First-principles data

As measured, ScRu (Pm-3m) at ambient pressure has a volume of 16.43 Å³/atom (diffraction). Within PBE, B2 ScRu (space group No. 221) (4 GPa) is found to have a volume per atom of 16.1 Å^3/atom.
Pb2TiO4 (space group No. 139) was studied in PBEsol, where its volume per atom equals 13.8 Å^3/atom.
MnCo3PtNi3 (space group No. 115) was studied in MACE-MPA-0 (machine-learned potential), where its volume per atom equals 11.8 Å^3/atom.
Experimentally, AlTaO4 (C2/m) has a volume of 11.73 Å³/atom (diffraction). Within PET-MAD-S 1.6+D3(BJ) (machine-learned potential), aluminium tantalate (space group No. 115) is found to have a volume per atom of 9.8 Å^3/atom.
Within PET-OMat-S (machine-learned potential), GaAlN2 (space group P3m1) (-2.4% biaxial strain in the (0001) plane) is found to have a volume per atom of 10.8 Å^3/atom.
MoReS2Se2 (space group Pm) (-1.2% biaxial strain in the (001) plane) was studied in PBE+D3(BJ), where its volume per atom equals 18.2 Å^3/atom.
PbSn4S5 (space group No. 139) was studied in PET-OMAD-S (machine-learned potential), where its volume per atom equals 24.0 Å^3/atom.
Within PW91, RhCo (space group No. 166) is found to have a volume per atom of 12.8 Å^3/atom.
When HfO2 (Fm-3m) is measured, the volume is 11.15 Å³/atom (diffraction). Within SCAN, c-hafnium dioxide is found to have a volume per atom of 10.5 Å^3/atom.
SnSiGe2 (space group P63mc) (+1.6% biaxial strain in the (0001) plane) was studied in GFN1-xTB (tight binding), where its volume per atom equals 26.3 Å^3/atom.
Ca2CoVO6 (space group No. 123) was studied in SevenNet-0 (machine-learned potential), where its volume per atom equals 11.0 Å^3/atom.
LiAgCl2 (space group No. 166) ([1-100] axis strained uniaxially by +1.6%) was studied in SevenNet-l3i5 (machine-learned potential), where its volume per atom equals 20.0 Å^3/atom.
Within r2SCAN, AgLiTa2S6 (space group No. 65) (3 GPa) is found to have a volume per atom of 19.4 Å^3/atom.
Within PBEsol, Co3NiTi2 (space group Amm2) is found to have a volume per atom of 11.6 Å^3/atom.
Experiment gives Co (Fm-3m) a volume of 11.13 Å³/atom (291 K, diffraction). Within r2SCAN, fcc cobalt metal is found to have a volume per atom of 10.8 Å^3/atom.
Within revPBE, CaPbTi2O6 (space group No. 123) is found to have a volume per atom of 12.3 Å^3/atom.